Compound	Symmetry	System	Theory	Remark	Calculated band gap [eV]	measured
LiPtSiY	F-43m, No. 216	-	vdW-DF-cx	-	1.00	-
CoIrNbRu	Pmmm, No. 47	at p = 6 GPa	HSE	-	0.00	-
Rb5KSOTe	P4mm	-	evGW0@r²SCAN	-	2.02	-
MgPb2Sn2Te5	Imm2	-	r²SCAN+rVV10+SOC	doubtful: the gap is so narrow that the bands may be crossed or inverted	0.10	-
Al	Cmcm	-	optB88-vdW	-	0.00	Al (Fm-3m): band gap = 0 eV (a metal, no gap)
Rh$_{2}$Si$_{2}$Zn	P4/mbm, No. 127	-	HISS	doubtful: it relaxed to a cell whose proportions differ from the given one's by over 8%	0.00	-
CdS$_{5}$Zn$_{4}$	R3m, No. 160	-	HSE	-	2.76	CdS5Zn4 (alloy, F-43m): band gap = 3.25 eV (film, 190 nm, optical absorption)
BrCl$_{2}$OTa	C2/m, No. 12	-	DD-RSH-CAM	-	4.87	-
N$_{3}$Sc$_{2}$Zr	Immm, No. 71	uniaxial strain ε = -0.5% along [010]	LAK	-	0.00	-
AlIn$_{4}$P$_{5}$	I-4m2, No. 119	-	HSE	-	1.78	Al0.2In0.8P (P63mc): band gap = 1.8 eV (nanostructure, 300 K, broad cathodoluminescence peak assigned to the shell)
Ag2GaBSSe3	P1	-	DD-RSH-CAM	-	2.49	-
WRuCo2	P4/mmm	-	HSE12s	-	0.00	-